Calculated properties

At the PET-OMat-S+D3(BJ) (machine-learned potential) level, Cd2Zn3SSe4 in No. 160 ((11-20) in-plane biaxial strain of -4.5%) (remark: without LO-TO splitting) shows an ω_max(Γ) of 334 cm-1.

According to GGA-PBEsol, anatase-type zirconium oxide in No. 141 has a largest normal-mode wavenumber at the simulation cell's Brillouin-zone center of 778.2 cm-1.

At the r²SCAN level, Ti2MoAu in No. 225 shows an enthalpy of formation of -0.3 eV per atom.

According to HSE, Li2GeMoN4 in No. 82 has a computed band gap of 2.8 eV.

At the HISS+SOC level, WPt2Cu in No. 123 shows a bulk modulus of 248 GPa.

At the r²SCAN level, YHfNi4Ga2 in No. 187 shows a volume per atom of 15 A^3/atom.

According to r²SCAN, Ba2PtAu in Amm2 has a mean density of states in a window of roughly ±0.2 eV centred on EF of 0.542 states/eV per atom and a mean Fermi velocity ⟨vF⟩ of 5.265 10⁵ m/s.

At the HSE level, MgPt2Ni in No. 65 (shear strain of +6.75% between the [010] and [100] directions) shows a net spin moment of 0.4 Bohr magnetons per atom.

According to HSE06+D3(BJ), TiVBr6 in No. 162 has an enthalpy of formation of -1.5 eV per atom.

According to r²SCAN, Pt2Ag3 in No. 71 has a volume per atom of 16 A^3/atom.

At the HISS level, Ba2PdCu in No. 160 shows a volume per atom of 38 A^3/atom.

According to Stillinger-Weber (force field), Hg3S2Te in I-4m2 has a bulk modulus of 56 GPa.

At the r²SCAN level, B4P2AsSb in No. 25 (at a pressure of 20 GPa) shows a lowest ω_opt(Γ) (< 0 if imaginary) of 142.0 cm-1, a directionally averaged lattice thermal conductivity κL at 300 K of 289.4 W m⁻¹ K⁻¹ and a direction-averaged lattice contribution to the thermal conductivity at 300 K with every element isotopically pure of 357.8 W m⁻¹ K⁻¹.

At the MACE-MPA-0+D3(BJ) (machine-learned potential) level, InGa3Te3S in No. 156 shows a volume per atom of 29 A^3/atom.

Measurements on unstrained BAs (F-43m) find a volume of 13.63 Å³/atom (diffraction). At the SCAN+rVV10 level, cubic boron monoarsenide (+2% uniaxial strain parallel to [001]) shows a volume per atom of 14 A^3/atom.

At the AM05 level, MgAg2SiS4 in No. 82 shows a computed band gap of 1.8 eV.